Ag₂Ga₂STe₃ (space group C2, no. 5) (1.5 GPa) was studied in SevenNet-l3i5 (machine-learned potential), where its min. optical phonon freq. at Γ (imag. as negative) equals 23.21 1/cm.

Within DFT-HSE06, Sc₄Zr₂Cr₂ON (space group I4/mmm, no. 139) (remark: doubtful) is found to have a formation energy per atom of -1.0 eV atom⁻¹.

α-quartz SiO₂ (+2% (0001) biaxial strain) was studied in DD-PBE0, where its calculated direct gap Eg,dir equals 10.62 eV. As measured, unstrained SiO2 (P42/mnm) has an optical gap of 8.75 eV (single crystal, 290 K, optical absorption threshold).

intermetallic TaNi (space group P4/mmm, no. 123) (in the unit cell of TaPd) was studied in DFT-r2SCAN, where its magnetic moment per atom equals 0.2 μB per atom.